trigonal Ge15Pb in P3m1, no. 156 was studied in r2SCAN meta-GGA, where its volume per atom equals 23.9 Å³ per atom. rhombohedral IKO3 (initial structure: R3m) was studied in GGA-PBE, where its volume per atom equals 18.8 Å³ per atom. Measurements on IKO3 (P1) find a volume of 17.78 Å³/atom (diffraction). tetragonal CdHg2SeTe2 in I-4m2, no. 119 was studied in GGA-PBEsol, where its volume per atom equals 32.6 Å³ per atom. Within EAM (force field), TaWCo6 in P-6m2 (+1% biaxial strain in the (10-10) plane) is found to have a volume per atom of 12.2 Å³ per atom.